With GGA-PBEsol, we obtain for Be₄IrAl in #216 a hole effective mass m_h* harmonically averaged over directions of 0.285 mₑ, a modulus of rigidity (Hill average) of 174.8 GPa, a VRH-averaged elastic modulus E of 401.3 GPa, a single-crystal elastic constant C11 of 435.2 GPa and a single-crystal elastic constant C12 of 67.27 GPa.
Calculations on Co₉CuPd₂ in #71 with GAM yield a volume of 12.2 Å^3/atom.
With LDA, we obtain for AgMgInSe₃ in #8 (remark: doubtful: it includes the strain energy of another functional's geometry) an E_form of -0.60 eV per atom.
Calculations on Na₄Au₂PAs in #38 with HSE (remark: without LO-TO splitting) yield a highest phonon wavenumber at q = 0 (without LO–TO splitting) of 328 cm⁻¹.
Calculations on In₃SiCN₃ in #6 with SCAN+rVV10 yield an E_form of -0.19 eV per atom.
With SevenNet-0 (machine-learned potential), we obtain for TiAu4Ag in C2/m a bulk modulus K of 128 GPa.
Calculations on CsNa₂P in #160 with LDA (remark: doubtful: it includes the strain energy of another functional's geometry) yield an E_form of -0.30 eV per atom.
Calculations on Na3CdH5 in I4/mcm with MACE-MPA-0 (machine-learned potential) yield a volume of 14.4 Å^3/atom.
Calculations on TiPt₂S₃Se₃ in #8 with HISS+SOC yield a calculated band gap E_g of 1.38 eV.
Calculations on TaTiC₂ in #59 with GGA-PBEsol yield a volume of 10.4 Å^3/atom.
Calculations on EuCa3Zn2 in P4mm with r²SCAN yield a volume of 30.7 Å^3/atom.
With PET-OMat-S+D3(BJ) (machine-learned potential), we obtain for Ga₅AlSb₆ in #157 a modulus of rigidity (Hill average) of 27.95 GPa, a VRH-averaged elastic modulus E of 70.70 GPa, a single-crystal elastic constant C11 of 88.95 GPa, a single-crystal elastic constant C12 of 34.22 GPa, a single-crystal elastic constant C13 of 24.48 GPa and a single-crystal elastic constant C33 of 107.2 GPa.
With r2SCAN+D3(BJ), we obtain for Hf₂Sn₃S₄Se₆ in #156 an E_form of -0.97 eV per atom.
Calculations on BaSr₂ZrAl₂O₉ in #164 (+0.5% biaxial strain in the (0001) plane) with GGA-PBEsol yield a volume of 12.2 Å^3/atom.
With HSE03, we obtain for YAl in #63 (remark: doubtful: it relaxed to a cell whose proportions differ from the given one's by over 8%) a density of states within about 0.2 eV of the Fermi energy of 0.856 states/eV per atom and an average band velocity magnitude at E_F of 3.590 10⁵ m/s.
With LDA, we obtain for MgCdInBi in #47 (-2.4% uniaxial strain along [001]) a density of states within about 0.2 eV of the Fermi energy of 0.415 states/eV per atom, an average band velocity magnitude at E_F of 9.374 10⁵ m/s, an energy relative to the unstrained structure of 1.862 meV/atom and a uniaxial normal stress (compression negative) of -0.892 GPa.
With r2SCAN+D3(BJ)-ATM, we obtain for In₄BAs₂PSb₂ in #8 (-0.8% biaxial strain in the (001) plane) an energy relative to the unstrained structure of 1.178 meV/atom and a mean in-plane stress σ_∥ (positive = tensile) of -0.898 GPa.
Calculations on ZnAg in #141 with LDA yield a volume of 14.6 Å^3/atom. When ZnAg (Pm-3m) is measured, the volume is 15.72 Å³/atom (diffraction).
With r²SCAN, we obtain for Si₂N₂O in #36 (+1.12% shear strain between [001] and [100]) a static dielectric constant of 5.9. As measured, unstrained Si2N2O (Cmc21) has a static permittivity of 6.17 (dielectric measurement at 1 MHz).
With MS2, we obtain for Rh₂PdAl in #123 (remark: doubtful: it includes the strain energy of another functional's geometry) an E_form of -0.49 eV per atom.
With PET-OMAD-S (machine-learned potential), we obtain for LaPtP in P-6m2 a modulus of rigidity (Hill average) of 54.48 GPa, a VRH-averaged elastic modulus E of 142.7 GPa, a single-crystal elastic constant C11 of 229.5 GPa, a single-crystal elastic constant C12 of 113.2 GPa, a single-crystal elastic constant C13 of 80.52 GPa and a single-crystal elastic constant C33 of 151.9 GPa.
Calculations on MnCuZn₆ in #123 with r2SCAN+rVV10 yield a volume of 13.3 Å^3/atom.
With OFR2, we obtain for C₅P₄ in #161 (at 1 GPa) a calculated band gap E_g of 2.32 eV.
With HSE, we obtain for CaCu₂SiSe₂Te₂ in #5 a calculated band gap E_g of 1.77 eV.